DFT results

PET-OMat-S+D3(BJ) (machine-learned potential) gives BiSbSeTe2 [R3m] (+3.6% biaxial strain in the (0001) plane) a minimum optical phonon frequency ω_min at the Γ point (imaginary modes negative) of 44.52 cm-1.

PET-OMat-S (machine-learned potential) predicts that trigonal In₄ScAlN₆ [P3m1] (at p = 15 GPa) has a minimum optical phonon frequency ω_min at the Γ point (imaginary modes negative) of 43.44 cm-1.

GFN1-xTB (tight binding) gives zinc-blende SiGe [F4̄3m] (-2.25% biaxial strain in (001), no Poisson relaxation) (remark: without LO-TO splitting) a top zone-centre optical mode of 363 cm-1. As measured, Si0.5Ge0.5 (diamond-type random alloy, Fd-3m) has a highest zone-centre phonon of 490 cm⁻¹ (film, 300 K, Raman scattering).

PBEsol gives monoclinic Cs₂Ge₂Br₃I₃ [Cm] (-2.4% (001) biaxial strain) (remark: doubtful: the gap is so narrow that the bands may be inverted) a directionally averaged hole effective mass (harmonic mean) of 0.081 m₀.

rev-vdW-DF2 gives monoclinic SnGe₃Se₄ [Pm] an electron band mass of 0.23 m₀.

LDA gives hexagonal WSSe [P6̄m2] (P6̄m2 ordering, 30% unlike pairs) a calculated band gap Eg of 0.82 eV. Measurements on WSSe (P3m1) find an optical gap of 1.9 eV (film, 1 layer, 0 K, photoluminescence).

HSE06@PBE predicts that Al3P2As [Imm2] (+0.8% biaxial strain in the (001) plane) has a calculated lowest direct band-gap energy E_dir of 2.277 eV.

PBEsol predicts that tetragonal Mn₃Co₃In₂ [P4̄m2] has a magnetization M of 1.73 μB/atom.

LDA+SOC gives 1T-TiSe₂ [P3̄m1] a mean density of states in a window of roughly ±0.2 eV centred on EF of 0.326 states/eV per atom and a mean magnitude of the group velocity on the Fermi surface of 4.127 10⁵ m/s.

PBE+D3(BJ) predicts that CuAu-ordered InGaSb₂ (-1% (001) biaxial strain) has a minimum optical phonon frequency ω_min at the Γ point (imaginary modes negative) of 37.19 cm-1.

PBE gives 3R-WS2 [R3m] a calculated lowest direct band-gap energy E_dir of 1.878 eV. When it is measured, the smallest direct gap is 2.06 eV (3R, 77 K, A exciton transition energy, exciton binding not added).

PBE predicts that tetragonal CuInSe₂ [P4̄m2] (+3% uniaxial deformation along [001], cell otherwise fixed) has a minimum optical phonon frequency ω_min at the Γ point (imaginary modes negative) of 55.29 cm-1.

LAK gives rhombohedral In₂PSb [R3̄m] a mean density of states in a window of roughly ±0.2 eV centred on EF of 0.396 states/eV per atom and a mean magnitude of the group velocity on the Fermi surface of 8.459 10⁵ m/s.

PET-OMat-S (machine-learned potential) gives rhombohedral InGaAsSb [R3m] (+0.5% (0001) biaxial strain) an E_strain of 0.503 meV per atom and an avg. in-plane stress (+ = tension) of 0.530 GPa.

PBE0@PBE predicts that NaSH [P21/m] has a calculated lowest direct band-gap energy E_dir of 5.176 eV.

PBE predicts that HfZrTiN3 [P3m1] has a formation energy from the elements of -1.73 eV/atom.